Computed values

galena (lead monosulfide), (001) slab, 14.6 Å film by LDA => calculated VBM–CBM gap 0.57 eV [expt.: bulk PbS (NaCl type, Fm-3m): band gap = 0.42 eV]
(001) SnGe₂O₆ surface (#15), 10.6 Å film by r²SCAN => calculated VBM–CBM gap 1.83 eV
InS (indium(II) sulfide) (#194), isolated sheet, 1 layer by HSE => calculated VBM–CBM gap 2.84 eV [expt.: bulk InS (β, orthorhombic, Pnnm): band gap = 2.07 eV (indirect)]
Cd₂AsBr (#160), isolated sheet, 1 layer by HSE => calculated VBM–CBM gap 0.64 eV
alpha-GeSe (Pnma), sheet, 4 layers by LDA => calculated VBM–CBM gap 0.43 eV [expt.: GeSe (Pnma): band gap = 1.26 eV (nanostructure, 4 layers, diffuse reflectance)]
CaCl2, (111) film, about 8 Å thick by GGA-PBE => calculated VBM–CBM gap 5.15 eV
(10-10) wurtzite aluminium arsenide surface (#186), 10.4 Å film by GGA-PBEsol => calculated VBM–CBM gap 1.48 eV [expt.: bulk AlAs (F-43m): band gap = 2.16 eV (approximate)]
(110) Ga₄GeS₈ surface (#12), 3.5 Å film by GGA-PBE (remark: doubtful: the cells may differ in a second way, such as a distortion that only some of them made, so their differences needn't come from the stated change) => calculated VBM–CBM gap 1.36 eV
VFeBr₆ (#146) by HSE (remark: not the ground state) => calculated VBM–CBM gap 0.00 eV
ordered Ta₀.₂₅Nb₀.₇₅N (#5) by GW (G₀W₀@PBE) => calculated VBM–CBM gap 0.61 eV
Zn2PCl (P3m1) by PBE+D3(BJ) => calculated VBM–CBM gap 0.00 eV
alpha-NaS (P-62m) by GGA-PBE => calculated VBM–CBM gap 0.82 eV